Computed values

Q: What does rev-vdW-DF2 give for 1T-TaSe$_{2}$ (P$\bar{3}$m1) (under uniaxial strain of +0.8% in the [11$\bar{2}$0] direction)?
A: The density of states within about 0.2 eV of the Fermi level is 0.540 states/eV per atom, the mean Fermi velocity is 5.037 10⁵ m/s, the energy relative to the unstrained cell is 0.625 meV/atom and the uniaxial stress, positive in tension is 0.999 GPa.

Task: estimate the vdW-DF3-opt1 result for In2AlGaSe4 (C2) (on the lattice of In2AlGaS4).
Answer: density of states within about 0.2 eV of the Fermi level 0.054 states/eV per atom

Q: What does DFT-PBEsol give for RbAg$_{2}$AuS$_{2}$ (C2/m)?
A: The static permittivity is 9.0.

Task: estimate the optB88-vdW result for Cd$_{2}$Hg$_{3}$Te$_{5}$ (R3m) (-1% equibiaxial strain in (0001)).
Answer: energy relative to the unstrained cell 1.265 meV/atom and mean in-plane stress, positive in tension -0.607 GPa

Q: What does PET-OMat-S (machine-learned potential) give for TaCoRh (C2/m)?
A: The energy of formation is -0.36 eV/atom.

Q: What does DFT-r2SCAN give for PbHfO$_{3}$ (Ima2)?
A: The energy of formation is -2.70 eV/atom.

Q: What does DFT-r2SCAN give for NiAs-type PtSn (+1.5% equibiaxial strain in (0001))?
A: The lowest optical phonon at the zone centre (negative if imaginary) is 64.97 cm⁻¹.

Task: estimate the BEEF-vdW result for stannite-type Cu$_{2}$HgSnS$_{4}$.
Answer: calculated band gap 0.00 eV
As measured, it has an optical gap of 0.9 eV (at an unstated temperature).